Q: What does LDA give for Zn2Sn2Se3Te [Cm, No. 8] (remark: doubtful: the gap is so narrow that the bands may be inverted)?
A: The mean electron effective mass is 0.21 m_e.

Q: What does r2SCAN give for ReFeNb10 [I4/mmm, No. 139]?
A: The density is 9.431 g/cm³, the mean distance to the nearest neighbour is 2.792 Å, the lattice constant a is 4.576 Å, the lattice constant c is 19.70 Å and the mean distance from the Fe site to its 8 nearest neighbours is 2.757 Å.

Q: What does TASK give for Ga2AlLa3Ca3Si3 [C2, No. 5]?
A: The density of states within about 0.4 eV of the Fermi level is 0.360 states/eV per atom.

Q: What does GFN1-xTB (tight binding) give for tungsten triselenide [Im-3, No. 204] (-1% isotropic strain within the (001) plane)?
A: The energy relative to the unstrained cell is 3.069 meV/atom and the mean in-plane stress, positive in tension is -2.419 GPa.

Task: estimate the rev-vdW-DF2 result for Ba2O2Te [C2/m, No. 12].
Answer: volume 25.7 Å³/atom

Task: estimate the PBEsol result for Ni2PtCoGeSi [P4mm, No. 99].
Answer: theoretical band gap 0.00 eV

Task: estimate the EAM (force field) result for Pt3Cu2 [R-3m] (at 8 GPa).
Answer: volume 12.9 Å³/atom

Task: estimate the r2SCAN+D3(BJ) result for Pt2Se3Te [P3m1] (at 2 GPa).
Answer: density of states within about 0.2 eV of the Fermi level 0.271 states/eV per atom

Q: What does BEEF-vdW give for Hg4Se2STe [Amm2, No. 38]?
A: The formation energy is -0.05 eV/atom.

Task: estimate the LDA result for Zn7MgS4O4 [Cm, No. 8].
Answer: energy of mixing from MgZn7O8 and MgZn7S8 in the P3m1 structure 73.00 meV/atom

Q: What does HSE06 give for ZnHgCa2Se4 [R3m, No. 160]?
A: The mean electron effective mass is 0.16 m_e.

Q: What does optB88-vdW give for HfPt2Ni [P4/mmm]?
A: The volume is 15.3 Å³/atom.

Q: What does DD-RSH-CAM give for rhombohedral indium monoselenide (sheared by +1.5% between the [1-100] and [0001] axes)?
A: The theoretical band gap is 1.48 eV.
In experiments on unstrained InSe (rhombohedral, R3m), the band gap is 1.32 eV (indirect).

Q: What does PBEsol give for Fe3Mn2 [C2/m, No. 12]?
A: The theoretical band gap is 0.00 eV.

Q: What does r2SCAN give for ceria (CeO2) [Fm-3m, No. 225] (-3% isotropic strain within the (110) plane)?
A: The lowest optical phonon at the zone centre (negative if imaginary) is 273.8 cm⁻¹, the mean electronic relative permittivity is 6.800 and the long-wavelength refractive index (mean over directions) is 2.608.
When unstrained CeO2 (Fm-3m) is measured, the electronic permittivity is 5.31 (single crystal, transmissivity and reflectivity). When unstrained CeO2 (fluorite, Fm-3m) is measured, the refractive index is 2.2 (infrared).

Q: What does SCAN give for InCuSn2 [P4/mmm, No. 123] (lattice parameters set to Ag2CuIn values)?
A: The density of states within about 0.2 eV of the Fermi level is 0.349 states/eV per atom.

Task: estimate the r2SCAN+D3(BJ) result for ZrCu4S4 [I-42m, No. 121] (-1.6% isotropic strain within the (110) plane).
Answer: energy relative to the unstrained cell 4.607 meV/atom and mean in-plane stress, positive in tension -2.622 GPa

Task: estimate the optB88-vdW result for vanadium digermanide [P6_222, No. 180] (remark: doubtful: it includes the strain energy of another functional's geometry).
Answer: formation energy -0.10 eV/atom

Q: What does LDA (VWN) give for InAuLaSr [F-43m, No. 216]?
A: The density of states within about 0.2 eV of the Fermi level is 0.770 states/eV per atom and the mean Fermi velocity is 4.200 10⁵ m/s.

Task: estimate the LDA result for silica [C222_1, No. 20] (sheared by +3.6% between the [100] and [010] axes).
Answer: mean electronic relative permittivity 2.240 and long-wavelength refractive index (mean over directions) 1.497
In the lab, unstrained SiO2 (amorphous) shows an electronic permittivity of 2.13. In the lab, unstrained SiO2 (phase not stated) shows a refractive index of 1.55 (mean index).

Q: What does rVV10 give for Hf3S5Se [Cm, No. 8]?
A: The theoretical band gap is 0.87 eV.
In experiments on Hf3S5Se (alloy, P-3m1), the band gap is 1.73 eV (300 K, optical absorption edge).

Task: estimate the PBEsol result for NbAuF6 [Fm-3m, No. 225].
Answer: mean electronic relative permittivity 2.646, long-wavelength refractive index (mean over directions) 1.627 and birefringence (extraordinary less ordinary index) 0.000

Q: What does optB88-vdW give for Al2In3P2As3 [Imm2, No. 44]?
A: The formation energy is -0.36 eV/atom.

Q: What does r2SCAN give for CdKSbBr3Cl3 [P1, No. 1]?
A: The mean electronic relative permittivity is 3.380 and the long-wavelength refractive index (mean over directions) is 1.838.